Calculated properties

## Na2MgF4 (I4/mmm)
GGA-PBEsol results
elastic constant C13: 32.29 GPa
elastic constant C33: 114.5 GPa
elastic constant C44: 26.50 GPa
Poisson's ratio (Hill average): 0.266
longitudinal speed of sound in a polycrystal: 6.099 km/s
transverse speed of sound in a polycrystal: 3.443 km/s

## C$_2$TaZr (P4/mmm, #123)
optB86b-vdW results
elastic constant C13: 108.8 GPa
elastic constant C33: 639.8 GPa
elastic constant C44: 180.6 GPa
Poisson's ratio (Hill average): 0.205
longitudinal speed of sound in a polycrystal: 7.328 km/s
transverse speed of sound in a polycrystal: 4.463 km/s

## Janus SnSSe (P3m1)
LDA results
elastic constant C13: 21.15 GPa
elastic constant C33: 32.92 GPa
elastic constant C44: 12.45 GPa
Poisson's ratio (Hill average): 0.257

## rutile tin dioxide (P4$_2$/mnm, #136)
GGA-PBE results
elastic constant C13: 127.3 GPa
elastic constant C33: 374.7 GPa
elastic constant C44: 84.36 GPa
Poisson's ratio (Hill average): 0.289
longitudinal speed of sound in a polycrystal: 6.546 km/s
transverse speed of sound in a polycrystal: 3.565 km/s
observed: C13 = 155.5 GPa (cassiterite (rutile structure), 298 K), C33 = 449.6 GPa (single crystal), C44 = 103.7 GPa (single crystal), Poisson's ratio = 0.29 (298 K), longitudinal speed of sound = 7.02 km/s (rutile), transverse speed of sound = 3.4 km/s (cassiterite)

## NbRu$_2$Ti (P4/mmm, #123)
GGA-PBEsol results
elastic constant C13: 194.8 GPa
elastic constant C33: 341.0 GPa
elastic constant C44: 92.02 GPa

## IPZn$_2$ (P3m1, #156)
LDA results
elastic constant C13: 12.24 GPa
elastic constant C33: 63.36 GPa
elastic constant C44: 7.06 GPa
Poisson's ratio (Hill average): 0.323
longitudinal speed of sound in a polycrystal: 3.644 km/s
transverse speed of sound in a polycrystal: 1.865 km/s

## tungsten mononitride (P6$_3$mc, #186)
GGA-PBE results
elastic constant C13: 240.9 GPa
elastic constant C33: 650.3 GPa
elastic constant C44: 59.36 GPa
Poisson's ratio (Hill average): 0.391
longitudinal speed of sound in a polycrystal: 5.357 km/s
transverse speed of sound in a polycrystal: 2.271 km/s

## MgZnSe2 (R3m)
LDA results
elastic constant C13: 39.38 GPa
elastic constant C33: 104.3 GPa
elastic constant C44: 16.61 GPa

## ordered AlSe$_{0.625}$S$_{0.375}$ (P3m1, #156)
PBE+D3(BJ) results
elastic constant C13: 9.87 GPa
elastic constant C33: 35.53 GPa
elastic constant C44: 8.94 GPa

## hexagonal magnesium diboride
LDA results
elastic constant C13: 39.54 GPa
elastic constant C33: 282.4 GPa
elastic constant C44: 80.41 GPa

## CMoSiW (P3m1, #156)
GGA-PBE results
elastic constant C13: 184.0 GPa
elastic constant C33: 536.3 GPa
elastic constant C44: 209.6 GPa
Poisson's ratio (Hill average): 0.254
longitudinal speed of sound in a polycrystal: 6.776 km/s
transverse speed of sound in a polycrystal: 3.891 km/s

## Hg$_5$MgSe$_3$Te$_3$ (P3m1, #156)
GGA-PBEsol results
remark: doubtful
elastic constant C13: 29.95 GPa
elastic constant C33: 71.55 GPa
elastic constant C44: 10.82 GPa